According to LAK, Ca3In2O6 (I4/mmm) has a formation energy per atom of -2.46 eV atom⁻¹.
According to AM05, Ba2NbMoO6 (Fm-3m) (remark: not the ground state) has a calculated E_gap of 0.00 eV.
At the r2SCAN level, FePdP (P4/nmm) shows a 589 nm reflectivity of 45.06 %, a 193 nm refractive index of 1.821 and a k at 193 nm of 1.640.
At the TASK level, 1T-Gd2CCl2 (P-3m1) shows an average electron effective mass of 0.41 m_0.
At the revM11 level, AgFeClBr3 (P1) shows a calculated E_gap of 7.90 eV.
At the r2SCAN level, ordered W0.75Mo0.25Si2 (Cmmm) ((010) biaxial strain, ε = +1.2%) shows an a of 6.504 angstrom, a unit cell dimension b of 15.55 angstrom, a length of lattice vector c of 3.249 angstrom, a D_calc of 8.815 g/cc, an average nearest-neighbour interatomic distance of 2.577 angstrom and a smallest first-neighbour distance of silicon of 2.559 angstrom.
According to HSE06, HfTi2C2 (P3m1) (pressurized to 5 GPa) has a calculated E_gap of 0.00 eV.
According to r2SCAN, Rb2AuBr7 (I4/mmm) has a formation energy per atom of -1.06 eV atom⁻¹.
At the HSE06+D3(BJ) level, HfTiVSe6 (Cm) (uniaxial strain ∥ [010]: -3%) shows a calculated E_gap of 0.00 eV.
According to r2SCAN, AgIn (Pm-3m) has a volume per atom of 20.7 Å³ per atom.
At the r2SCAN level, CaTiPb2O6 (P4mm) (+1.5% biaxial strain in the (001) plane, other dimensions held) shows a hole conductivity effective mass (directional harmonic mean) of 0.812 m_0, a strain energy of 4.735 meV atom⁻¹ and an average in-plane stress (σ_xx + σ_yy)/2 (tensile > 0) of 3.884 GPa.
At the MACE-MPA-0 (machine-learned potential) level, plutonium(III) oxysulfide (P-3m1) (uniaxial strain ∥ [0001]: +2.4%) shows a minimum optical phonon frequency ω_min at the Γ point (imaginary modes negative) of 70.03 1/cm.
According to PBEsol, A15 triniobium aluminide (uniaxial strain ∥ [001]: -0.5%) has a calculated E_gap of 0.00 eV. In the lab, unstrained Nb3Al (Pm-3n) shows a band gap of 0 eV (a metal, no gap).
According to PBEsol, Be2Zn5S7 (R3m) ((0001) biaxial strain, ε = +2%) has a calculated E_gap of 2.48 eV.
According to r2SCAN0, FeC4O4 (Ibam) (-1% uniaxial strain along [100]) has a calculated E_g^dir of 4.238 eV.
According to r2SCAN, Cd5Zn2Se3Te4 (R3m) has a formation energy per atom of -0.63 eV atom⁻¹.